Within r²SCAN, Sn$_2$Cu$_5$Ag (Pmm2, no. 25) (-1.6% equibiaxial strain in (001)) is found to have a DOS within ~0.2 eV of E$_F$ of 0.258 states/eV per atom and an average in-plane normal stress (+ tensile, − compressive) of -1.945 GPa.

Within GGA-PBEsol, NbFeCa$_2$O$_6$ (P4/mmm, no. 123) is found to have a DOS within ~0.2 eV of E$_F$ of 0.291 states/eV per atom, a near-E$_F$ spin polarization of -43.15 % and a max. atomic spin moment m$_s$ of 2.770 μ_B.

LiTiPt2 (Fm-3m) was studied in r²SCAN, where its DOS within ~0.2 eV of E$_F$ equals 0.602 states/eV per atom and its Fermi-surface average of v$_F$ equals 5.916 10⁵ m/s.

Within GGA-PBE, ZrCu$_2$MgO$_4$ (P$\bar{6}$m2, no. 187) (remark: doubtful) is found to have a DOS within ~0.2 eV of E$_F$ of 0.480 states/eV per atom.

Within WC+SOC, fcc Ag is found to have a DOS within ~0.2 eV of E$_F$ of 0.269 states/eV per atom and a Fermi-surface average of v$_F$ of 13.99 10⁵ m/s.

Within GGA-PBEsol, an ultrathin sheet of ReSSe is found to have a DOS within ~0.2 eV of E$_F$ of 0.525 states/eV per atom and a mean in-plane stiffness (2D Young's modulus) of 131.0 N/m.

Within r2SCAN+rVV10, SbTaS$_4$ (Cm, no. 8) (4.5 GPa) is found to have a DOS within ~0.2 eV of E$_F$ of 0.222 states/eV per atom.

Within SCAN, B20 NiSi is found to have a DOS within ~0.2 eV of E$_F$ of 0.325 states/eV per atom.

NiPdBaAs$_2$ (I$\bar{4}$m2, no. 119) was studied in rSCAN, where its DOS within ~0.2 eV of E$_F$ equals 0.653 states/eV per atom.

Within GGA-PBE, an ultrathin sheet of NbRuTe$_4$ is found to have a DOS within ~0.2 eV of E$_F$ of 0.236 states/eV per atom.

Within LAK, PdCoGe (P4/nmm, no. 129) is found to have a DOS within ~0.2 eV of E$_F$ of 0.419 states/eV per atom, a near-E$_F$ spin polarization of -73.40 % and a max. atomic spin moment m$_s$ of 1.176 μ_B.

Within GGA-PBEsol, RuZrSi (P$\bar{6}$2m, no. 189) ([1$\bar{1}$00], [11$\bar{2}$0] shear strain component = +6.75%) is found to have a DOS within ~0.2 eV of E$_F$ of 0.457 states/eV per atom, an E(ε) − E(0) of 25.70 meV/atom and a shearing stress of 7.676 GPa.

V3Fe3Co2 (P-4m2) (+1% biaxial strain in the (001) plane, other dimensions held) was studied in r²SCAN (remark: doubtful), where its DOS within ~0.2 eV of E$_F$ equals 0.366 states/eV per atom, its near-E$_F$ spin polarization equals 37.70 % and its max. atomic spin moment m$_s$ equals 2.808 μ_B.

Within GGA-PBEsol, ordered Zr$_{0.5}$Hf$_{0.5}$N (P$\bar{6}$m2, no. 187) is found to have a DOS within ~0.2 eV of E$_F$ of 0.258 states/eV per atom.

B$_3$AlP$_3$Sb (Amm2, no. 38) was studied in GGA-PBE, where its DOS within ~0.2 eV of E$_F$ equals 0.166 states/eV per atom, its VRH shear modulus G equals 58.47 GPa, its polycrystalline Young's modulus (Hill) equals 146.1 GPa, its ν$_{VRH}$ equals 0.250, its Vickers hardness (empirical model) equals 8.829 GPa and its polycrystalline longitudinal sound velocity equals 6.853 km s⁻¹.

Ni$_3$PdCo$_2$Fe$_2$ (Pmm2, no. 25) was studied in PW91, where its DOS within ~0.2 eV of E$_F$ equals 0.730 states/eV per atom, its near-E$_F$ spin polarization equals -56.13 % and its max. atomic spin moment m$_s$ equals 2.887 μ_B.

Within WC, NbZrV2Si4 (Pmm2) is found to have a DOS within ~0.2 eV of E$_F$ of 0.696 states/eV per atom.

Within LDA, ordered W$_{0.5}$Mo$_{0.5}$Ge$_{0.5}$Si$_{1.5}$ (P4mm, no. 99) (-2% equibiaxial strain in (001)) is found to have a DOS within ~0.2 eV of E$_F$ of 0.141 states/eV per atom, an E(ε) − E(0) of 17.84 meV/atom and an average in-plane normal stress (+ tensile, − compressive) of -10.73 GPa.

BiCuS$_2$ (P3m1, no. 156) (6 GPa) was studied in GGA-PBEsol, where its DOS within ~0.2 eV of E$_F$ equals 0.563 states/eV per atom and its Fermi-surface average of v$_F$ equals 4.381 10⁵ m/s.

CrCuO$_2$ (R$\bar{3}$m, no. 166) (6 GPa) was studied in GGA-PBE, where its DOS within ~0.2 eV of E$_F$ equals 0.602 states/eV per atom, its Fermi-surface average of v$_F$ equals 3.000 10⁵ m/s and its near-E$_F$ spin polarization equals 53.02 %.

WTeO3Se3 (Cmm2) (at 4 GPa) was studied in r2SCAN+rVV10, where its DOS within ~0.2 eV of E$_F$ equals 0.353 states/eV per atom.

CoNi3SiGe3 (Pm) was studied in optB86b-vdW, where its DOS within ~0.2 eV of E$_F$ equals 0.331 states/eV per atom.

Al$_3$CuNi (P3m1, no. 156) was studied in GGA-PBE, where its DOS within ~0.2 eV of E$_F$ equals 0.203 states/eV per atom, its free-carrier plasma energy averaged over all directions equals 5.668 eV, its bare in-plane plasma frequency ω$_p$,ab equals 5.957 eV, its ħω_p,c equals 5.038 eV, its direction-averaged ρλ equals 14.39 10⁻¹⁶ Ω m² and its ab-plane ρ × λ equals 13.14 10⁻¹⁶ Ω m².

Within rVV10, Ni$_2$Sr$_2$O$_5$ (P4/mmm, no. 123) is found to have a DOS within ~0.2 eV of E$_F$ of 0.899 states/eV per atom, a near-E$_F$ spin polarization of -84.61 % and a max. atomic spin moment m$_s$ of 1.144 μ_B.

Within GGA-PBE, ordered Si$_{0.5}$Ge$_{0.5}$ (P6$_3$/mmc, no. 194) is found to have a DOS within ~0.2 eV of E$_F$ of 0.368 states/eV per atom, a Fermi-surface average of v$_F$ of 11.32 10⁵ m/s, a VRH shear modulus G of 25.52 GPa, a polycrystalline Young's modulus (Hill) of 68.39 GPa, a relative total energy (Pm phase taken as zero) of 316.9 meV/atom and a ν$_{VRH}$ of 0.340.

face-centered cubic Rh was studied in GGA-PBEsol, where its DOS within ~0.2 eV of E$_F$ equals 1.313 states/eV per atom, its Fermi-surface average of v$_F$ equals 6.101 10⁵ m/s, its polycrystalline Young's modulus (Hill) equals 432.3 GPa, its elastic stiffness constant C$_{11}$ equals 464.4 GPa, its elastic stiffness constant C$_{12}$ equals 205.2 GPa and its elastic stiffness constant C$_{44}$ equals 208.9 GPa. When it is measured, the Young's modulus is 386 GPa (293 K, 99% purity), the C11 is 412.6 GPa (single crystal, 300 K), the C12 is 194 GPa (fcc, 300 K) and the C44 is 184 GPa (single crystal).

Within GGA-PBEsol, Mo$_3$HfN$_4$ (P4/mmm, no. 123) is found to have a DOS within ~0.2 eV of E$_F$ of 0.642 states/eV per atom.

Ag2PdSn (P3m1) (on the lattice of Ag2CuSn) was studied in GGA-PBEsol, where its DOS within ~0.2 eV of E$_F$ equals 0.310 states/eV per atom.

Within r²SCAN, CoFe$_2$MnB$_2$ (Cm, no. 8) (+1.6% equibiaxial strain in (001)) is found to have a DOS within ~0.2 eV of E$_F$ of 0.478 states/eV per atom, a near-E$_F$ spin polarization of -52.28 % and a max. atomic spin moment m$_s$ of 2.833 μ_B.

rocksalt ZrN (Fm$\bar{3}$m, no. 225) (ε_[110] = +2%, uniaxial) was studied in GGA-PBE, where its DOS within ~0.2 eV of E$_F$ equals 0.327 states/eV per atom and its Fermi-surface average of v$_F$ equals 10.15 10⁵ m/s.

Within GGA-PBEsol, Cu2Al3 (Immm) is found to have a DOS within ~0.2 eV of E$_F$ of 0.350 states/eV per atom.

Within rev-vdW-DF2, Hf3Ti2N5 (R-3m) (+2% uniaxial strain along [0001], other dimensions held) is found to have a DOS within ~0.2 eV of E$_F$ of 0.369 states/eV per atom.